Within r2SCAN meta-GGA, Ba₃Zn₈Ga₃ in C2/m is found to have a formation energy of -0.3 eV/atom. Within r2SCAN meta-GGA, Pa₂Ir₆B in Fm3̄m is found to have a formation energy of -0.8 eV/atom. Within r2SCAN meta-GGA, SrLa₂Rh₉ in R3̄m is found to have a formation energy of -0.4 eV/atom. Ca₅Au₂N₄ in P4/ncc was studied in r2SCAN meta-GGA, where its formation energy equals -0.8 eV/atom. Within r2SCAN+U, KNa₂PuO₅ in Immm is found to have a formation energy of -2.2 eV/atom. Within r2SCAN+rVV10, Sr₃Pd₄Sb₄ in Pmmm is found to have a formation energy of -0.9 eV/atom. Ba2CoCuN in P4/mmm was studied in r2SCAN meta-GGA, where its formation energy equals -0.3 eV/atom. Within r2SCAN meta-GGA, FeCo₃Al₄ in P4/mmm is found to have a formation energy of -0.5 eV/atom. Within r2SCAN meta-GGA, Mn4ZnGa3 in Pmmm is found to have a formation energy of -0.2 eV/atom. La₃Pd₃Al₈ in Immm was studied in r2SCAN meta-GGA, where its formation energy equals -0.7 eV/atom. Cs2PuB2O7 in C2/c was studied in r2SCAN+U, where its formation energy equals -2.6 eV/atom. K₂CrPu₃O₁₂ in C2/m was studied in r2SCAN meta-GGA, where its formation energy equals -2.4 eV/atom. NaAgCdS₂ in P3m1 was studied in r2SCAN meta-GGA, where its formation energy equals -0.8 eV/atom. Within r2SCAN meta-GGA, Ti3Ir4Al8 in Fm-3m is found to have a formation energy of -0.9 eV/atom. Within r2SCAN meta-GGA, Sc₆AsSe₅ in C2/m is found to have a formation energy of -1.8 eV/atom. CoNiRh in I4mm was studied in r2SCAN meta-GGA, where its formation energy equals 0.0 eV/atom. Within r2SCAN meta-GGA, Nb₅Ga₃ in I4/mcm is found to have a formation energy of -0.4 eV/atom. Experimentally, it has a formation enthalpy of -212 kJ/mol (give or take 0.018, by direct synthesis calorimetry). Within r2SCAN meta-GGA, PbTc(PO₄)₂ in C2/m is found to have a formation energy of -2.1 eV/atom. La₁₂GeSi₆ in Im3̄ was studied in r2SCAN meta-GGA, where its formation energy equals -0.6 eV/atom. CsHgSbCl₆ in P312 was studied in r2SCAN+rVV10, where its formation energy equals -1.3 eV/atom. ScZr₂Al₃ in Imma was studied in r2SCAN meta-GGA, where its formation energy equals -0.5 eV/atom. La₂CoAu in R3̄m was studied in r2SCAN meta-GGA, where its formation energy equals -0.3 eV/atom. Y₂FeAl₃ in P6₃/mmc was studied in r2SCAN meta-GGA, where its formation energy equals -0.4 eV/atom. Within r2SCAN meta-GGA, Eu₃BN₃ in P4/mmm is found to have a formation energy of -1.2 eV/atom. EuRu₄B₄ in I4₁/acd was studied in r2SCAN meta-GGA, where its formation energy equals -0.4 eV/atom. Sc₃MnZn₂ in P4/mmm was studied in r2SCAN meta-GGA, where its formation energy equals -0.3 eV/atom. Within r2SCAN meta-GGA, LaRhS in P-6m2 is found to have a formation energy of -1.5 eV/atom. Within r2SCAN meta-GGA, spinel FeSc₂S₄ is found to have a formation energy of -1.7 eV/atom. Within r2SCAN+rVV10, InIBr₂ in P1̄ is found to have a formation energy of -0.9 eV/atom. Within r2SCAN+U, BiMnO₄ in I4₁/a is found to have a formation energy of -1.4 eV/atom. Within r2SCAN meta-GGA, Y₃NiZn₃Ge₂ in P6̄2m is found to have a formation energy of -0.7 eV/atom. Within r2SCAN+rVV10, C₄H₈N₂O₅ in Pnma is found to have a formation energy of -0.7 eV/atom.